Calculated properties

Calculations on Ni2SiO4 (Fd-3m) with B3LYP yield an elastic constant C33 of 344 GPa, an elastic constant C44 of 108 GPa and an elastic constant C66 of 108 GPa. When it is measured, the C44 is 106 GPa (single crystal, 293 K, Brillouin spectroscopy).
With r2SCAN0, we obtain for rock-salt RbI (Fm-3m) an elastic constant C33 of 27.7 GPa, an elastic constant C44 of 3.1 GPa and an elastic constant C66 of 3.1 GPa. Experimentally, it has a C44 of 2.8 GPa (rock-salt).
Calculations on Zr2InC MAX phase (P63/mmc) with r2SCAN+D4 yield an elastic constant C33 of 236 GPa, an elastic constant C44 of 80.1 GPa and an elastic constant C66 of 100 GPa.
With vdW-DF3-opt2, we obtain for wolframite-type indium tantalate an elastic constant C33 of 290 GPa, an elastic constant C44 of 74.6 GPa and an elastic constant C66 of 71.5 GPa.
Calculations on cubic Mg₃Al₂Si₃O₁₂ (Ia3̄d, no. 230) with revTPSS yield an elastic constant C33 of 286 GPa, an elastic constant C44 of 88.4 GPa and an elastic constant C66 of 88.4 GPa. Experiment gives it a C44 of 91.6 GPa (garnet, Brillouin scattering).
With GGA-PBEsol, we obtain for zinc-blende CuCl (F-43m) an elastic constant C33 of 71.1 GPa, an elastic constant C44 of 16.3 GPa and an elastic constant C66 of 16.3 GPa. When it is measured, the C44 is 15.35 GPa (sphalerite).
With vdW-DF3-opt2, we obtain for NZP-type RbTi₂(PO₄)₃ an elastic constant C33 of 226 GPa, an elastic constant C44 of 80.9 GPa and an elastic constant C66 of 48.6 GPa.
Calculations on rock salt zirconium nitride (Fm3̄m, no. 225) with B3LYP yield an elastic constant C33 of 524 GPa, an elastic constant C44 of 124 GPa and an elastic constant C66 of 124 GPa. Experiment gives it a C44 of 138 GPa (295 K, neutron scattering).
With r2SCAN0, we obtain for filled skutterudite PrRu₄P₁₂ an elastic constant C33 of 346 GPa, an elastic constant C44 of 125 GPa and an elastic constant C66 of 125 GPa.
Calculations on beta1-trinickel silicide with PBE+D3 yield an elastic constant C33 of 343 GPa, an elastic constant C44 of 150 GPa and an elastic constant C66 of 150 GPa.
Calculations on LaRu4P12 (Im-3) with HSE06+D3 yield an elastic constant C33 of 357 GPa, an elastic constant C44 of 123 GPa and an elastic constant C66 of 123 GPa.
Calculations on Ni3V2O8 (Cmce) with r2SCANh yield an elastic constant C33 of 249 GPa, an elastic constant C44 of 67.5 GPa and an elastic constant C66 of 72.3 GPa.